| formula | space group | system | experimental value | theory | remark | highest zone-center phonon frequency [cm-1] |
|---|---|---|---|---|---|---|
| 3R-MoS$_2$ | - | +2.25% shear, axes [0001] and [11$\bar{2}$0] | unstrained MoS2 (P63/mmc): highest zone-centre phonon = 470 cm⁻¹ (300 K, infrared reflectivity) | DFT (LDA) | without LO-TO splitting | 470 |
| LaYNb2O8 | C2 | - | - | MACE-MPA-0 (machine-learned potential) | without LO-TO splitting | 767 |
| TiMo$_2$NiGe$_8$ | Pm, No. 6 | - | - | SevenNet-l3i5 (machine-learned potential) | without LO-TO splitting | 249 |
| NbCo$_2$ | Fd$\bar{3}$m, No. 227 | - | - | DFT (PBEsol) | without LO-TO splitting | 367 |
| NbW$_2$CN$_2$ | P$\bar{6}$m2, No. 187 | - | - | PET-OMAD-S (machine-learned potential) | without LO-TO splitting | 694 |
| C15 YIr$_2$ | - | (001) in-plane biaxial strain of -0.5% | - | MACE-MPA-0 (machine-learned potential) | without LO-TO splitting | 222 |
| ZrSi2GeO8 | P-1 | - | - | rigid-ion Morse (force field) | without LO-TO splitting | 998 |
| TiSiO$_4$ | P2, No. 3 | +3% [001] uniaxial strain, lateral dimensions fixed | - | DFT (PBEsol) | without LO-TO splitting | 1125 |
| B$_2$NP | R3m, No. 160 | - | - | optB88-vdW | without LO-TO splitting | 961 |
| LiMgPdHg | F$\bar{4}$3m, No. 216 | - | - | optB86b-vdW | without LO-TO splitting | 341 |
| rhombohedral Sb | R-3m | - | highest zone-centre phonon = 149.2 cm⁻¹ (rhombohedral beta-phase (grey arsenic type), Raman spectroscopy) | DFT (PBEsol) | without LO-TO splitting | 140 |
| As5SbSe4Te5 | Cm | - | - | MACE-MPA-0 (machine-learned potential) | without LO-TO splitting | 218 |
| SrO2 | I4/mmm | - | highest zone-centre phonon = 865 cm⁻¹ (powder, Raman) | r2SCAN+rVV10 | without LO-TO splitting | 935 |
| AgZnN | P6$_3$/mmc, No. 194 | - | - | DFT (PBEsol) | without LO-TO splitting | 433 |
| TlAlBi$_2$ | P4/mmm, No. 123 | - | - | PET-MAD-S 1.6 (machine-learned potential) | without LO-TO splitting | 178 |
| B2NAs | P3m1 | - | - | PET-OMat-S (machine-learned potential) | without LO-TO splitting | 873 |